Simulation summary

1. niobium carbide (NbC) (Fm$\bar{3}$m, cubic), on the lattice of VC: DFT (LDA) calculated bandgap energy 0.0 eV; vs expt.: unstrained NbC (phase not stated): band gap = 0 eV (a metal, no gap)
2. Sn$_2$Ir (Fm$\bar{3}$m, cubic): SCAN mean atomic volume 21 Å3/atom; vs expt.: volume = 21.22 Å³/atom (diffraction)
3. RuMoTi$_2$ (P4/mmm, tetragonal): DFT-PBE mean atomic volume 15 Å3/atom
4. tungsten aluminum boride MAB phase: rev-vdW-DF2 calculated bandgap energy 0.0 eV
5. WAl5 (P6322): EAM (force field) mean atomic volume 17 Å3/atom
6. Al$_2$InP$_3$ (I$\bar{4}$m2, tetragonal), on the lattice of InAl2As3: SCAN electron band mass 0.13 mₑ
7. alpha-tantalum hemicarbide, -2.4% biaxial strain in the (0001) plane: DFT-PBEsol (remark: without LO-TO splitting) highest Γ-point phonon frequency 698 1/cm
8. rutile osmium dioxide, at 2.5 GPa: PET-OMAD-S (machine-learned potential) stiffness matrix element C44 89.39 GPa, Poisson's ratio from the Hill-averaged bulk and shear moduli 0.377
9. ordered Mg$_{0.75}$Zn$_{0.25}$O (Pm$\bar{3}$m, cubic), -3% biaxial strain in the (001) plane, other dimensions held: DFT-PBEsol electron band mass 0.30 mₑ
10. L10 AuPd (P4/mmm, tetragonal): LDA (VWN) (remark: doubtful) electronic density of states near the Fermi level (within about 0.4 eV) 0.966 states/eV per atom
11. rock-salt RbCl (Fm-3m): DFT-PBE hole effective mass (harmonic mean over directions) 1.894 mₑ, Hill shear modulus 7.64 GPa, Hill Young's modulus E$_H$ 19.44 GPa, stiffness matrix element C11 31.79 GPa, stiffness matrix element C12 5.41 GPa; vs expt.: shear modulus = 7.4 GPa (polycrystal, 298 K), Young's modulus = 19.73 GPa (NaCl structure, polycrystal, 298 K, Voigt-Reuss-Hill average of single-crystal constants, from single-crystal elastic constants), C11 = 36.34 GPa (NaCl structure, single crystal, 298 K, adiabatic, ultrasonic), C12 = 6.3 GPa (295 K)
12. AlCuTi (I4mm, tetragonal): MACE-MPA-0 (machine-learned potential) stiffness matrix element C44 99.43 GPa, Poisson's ratio from the Hill-averaged bulk and shear moduli 0.281, longitudinal acoustic velocity (polycrystalline average) 6.373 km s⁻¹, shear sound speed (polycrystalline) 3.515 km s⁻¹, Debye temperature (elastic) 479.6 K